Calculated properties

MS2 run on KOH (space group P21/c) finished: formation energy from the elements = -1.33 eV per atom [experiment: KOH (P21/m): formation enthalpy = -424.8 kJ/mol (298 K)]
r2SCAN meta-GGA run on cubic BaF2 (space group Fm-3m) finished: K_0 = 61 GPa [experiment: bulk modulus = 55.52 GPa (fluorite, single crystal, 295 K, adiabatic, from single-crystal constants, ultrasonic pulse)]
HSEsol run on RuB2-type OsB2 finished: atomic volume = 8.9 Å3/atom [experiment: volume = 9.18 Å³/atom (diffraction)]
GGA-PBE run on TiS3 (space group P21/m) finished: formation energy from the elements = -0.98 eV per atom
r2SCAN meta-GGA run on orthorhombic Ba2YInTe5 (space group Cmc2_1) finished: formation energy from the elements = -1.56 eV per atom
HSE06+D3 run on K2Si4O9 (space group P63/m) finished: formation energy from the elements = -2.82 eV per atom [experiment: K2Si4O9 (triclinic, P-1): formation enthalpy = -4315.8 kJ/mol (298 K)]
HSE06+D3 run on bixbyite In2O3 finished: formation energy from the elements = -1.71 eV per atom [experiment: formation enthalpy = -927.4 kJ/mol (298 K)]
RPA run on CrB-type ZrPt, r2SCAN-optimized structure (remark: from hcp Zr) finished: formation energy from the elements = -1.13 eV per atom [experiment: formation enthalpy = -0.99 eV/atom]